Simulation summary

crystal & symmetry & case & measured & method & remark & result \\
\hline
InNbO4 & P-4m2 & at 6 GPa & - & PBEsol & - & lattice constant a 3.480 Å; c-axis length 5.353 Å; density ρ 6.962 g/cm^3; average nearest-neighbor distance 2.010 Å; shortest Nb nearest-neighbour distance 1.947 Å; maximum first-shell bond length around niobium 1.947 Å \\
CoCu intermetallic & Pmmn, no. 59 & - & - & EAM (force field) & - & B$_0$ 135 GPa \\
indium gallium aluminum oxide (InGa$_2$AlO$_6$) & Cm, no. 8 & - & - & PBE & - & shortest Al nearest-neighbour distance 1.770 Å; maximum first-shell bond length around aluminum 1.823 Å \\
barium sulfide (BaS) & P6$_3$/mmc, no. 194 & +2.4% uniaxial strain along [1-100] & unstrained BaS (Fm-3m): volume 32.58 Å³/atom (diffraction) & PBEsol & - & cell volume per atom 32.2 Å^3/atom \\
Ge2Ga2Te5 & P-3m1 & +1.5% biaxial strain in the (0001) plane & - & rev-vdW-DF2 & doubtful & electronic density of states near the Fermi level (within about 0.2 eV) 0.382 states/eV per atom; strain energy 2.653 meV/atom \\
In$_2$SeS & P-6m2, no. 187 & -2% biaxial strain in the (0001) plane & - & rev-vdW-DF2 & - & hole eff. mass (directional harmonic avg.) 0.227 m₀; strain energy 5.911 meV/atom; mean biaxial stress (tension positive) -1.704 GPa \\
Sb$_2$O$_3$ & Fd-3m, no. 227 & +0.5% biaxial strain in the (001) plane & - & rev-vdW-DF2 & - & effective mass of electrons 0.57 m₀ \\
zirconium sulfide (ZrS$_2$) & - & two-dimensional (2D) nanosheet, on the lattice of ZrSe2 & - & PBE & - & conduction band minimum below the vacuum level 5.86 eV \\
WReS$_2$Se$_2$ & P-6m2, no. 187 & - & - & MACE-MPA-0 (machine-learned potential) & doubtful: it includes the strain energy of another functional's geometry & ΔE$_f$ -0.40 eV per atom \\
Al$_4$P$_2$AsSb & R3m, no. 160 & - & - & MACE-MPA-0+D3(BJ) (machine-learned potential) & - & ΔE$_f$ -0.37 eV per atom \\
GeRuSi & F-43m, no. 216 & - & - & WC & - & electronic density of states near the Fermi level (within about 0.2 eV) 0.764 states/eV per atom; ⟨v$_F$⟩ 4.785 10⁵ m/s \\
magnesium zinc chloride (MgZnCl$_4$) & P-4m2, no. 115 & - & - & r2SCAN+D3(BJ) & - & ΔE$_f$ -1.73 eV per atom \\
InGaSeTe & P-6m2 & - & - & PBEsol+D3(BJ) & - & hole eff. mass (directional harmonic avg.) 0.113 m₀ \\
NaZnHF$_2$ & Pmmm, no. 47 & - & - & SevenNet-0 (machine-learned potential) & - & wavenumber of the lowest-lying optical phonon at the Brillouin zone centre (negative if imaginary) -99.12 cm^-1 \\
InGaAlP3 & P3m1 & +2% biaxial strain in the (0001) plane & - & PBEsol & - & hole eff. mass (directional harmonic avg.) 0.213 m₀; strain energy 8.603 meV/atom; mean biaxial stress (tension positive) 3.115 GPa \\
gallium aluminum arsenide (Ga$_2$AlAs$_3$) & I-4m2, no. 119 & - & - & MACE-MPA-0 (machine-learned potential) & - & cell volume per atom 23.6 Å^3/atom \\
Zn$_2$SSe & P3m1, no. 156 & at 2 GPa & - & PBE+D3 & - & cell volume per atom 20.4 Å^3/atom \\
calcium titanium chromium oxide (Ca$_2$TiCrO$_6$) & P4/mmm, no. 123 & - & - & PET-OMat-S (machine-learned potential) & - & B$_0$ 169 GPa \\
cesium manganese iodide (CsMnI$_3$) & P6$_3$/mmc, no. 194 & -1.2% biaxial strain in the (0001) plane & unstrained CsMnI3 (P63/mmc): ordered moment 3.7 μB (for Mn, at a low temperature, by neutron scattering) & r2SCAN & - & largest local spin magnetic moment μ$_{spin}$ 4.457 μ_B; strain energy 1.245 meV/atom; mean biaxial stress (tension positive) -0.393 GPa \\
TiBiFe2O6 & R3, #146 & +2% biaxial strain in the (0001) plane & - & MACE-MPA-0 (machine-learned potential) & - & strain energy 6.579 meV/atom; mean biaxial stress (tension positive) 4.396 GPa \\
CoNiAl$_2$ intermetallic & P4/mmm, no. 123 & -3.6% biaxial strain in the (110) plane, other dimensions held & - & PBE & - & electronic density of states near the Fermi level (within about 0.2 eV) 0.602 states/eV per atom; ⟨v$_F$⟩ 4.061 10⁵ m/s; spin polarization around the Fermi energy 4.50 %; largest local spin magnetic moment μ$_{spin}$ 0.208 μ_B; strain energy 36.11 meV/atom; mean biaxial stress (tension positive) -14.12 GPa \\
FeCo$_3$ intermetallic & P4/mmm, no. 123 & - & - & PBEsol & - & electronic density of states near the Fermi level (within about 0.2 eV) 1.080 states/eV per atom; ⟨v$_F$⟩ 3.173 10⁵ m/s; spin polarization around the Fermi energy -59.10 %; largest local spin magnetic moment μ$_{spin}$ 2.410 μ_B; E − E(Cmmm) 4.25 meV/atom \\
Ti$_2$HfCN$_2$ & Imm2, no. 44 & +1% uniaxial strain along [100] & - & PBEsol & - & lattice constant a 3.111 Å; b 4.327 Å; c-axis length 9.222 Å; density ρ 8.407 g/cm^3; average nearest-neighbor distance 2.140 Å; shortest Ti nearest-neighbour distance 2.120 Å \\
MnFe2Pd4Pt5 & Pmm2 & - & - & SevenNet-l3i5 (machine-learned potential) & - & polycrystalline shear modulus in the Voigt-Reuss-Hill approximation 72.89 GPa; Young's modulus (Voigt–Reuss–Hill average) 194.2 GPa; ν (Hill average) 0.332; polycrystalline longitudinal elastic wave velocity v$_l$ 4.481 km s⁻¹; aggregate shear-wave velocity V$_S$ 2.245 km s⁻¹; Debye temperature from elastic constants 304.0 K \\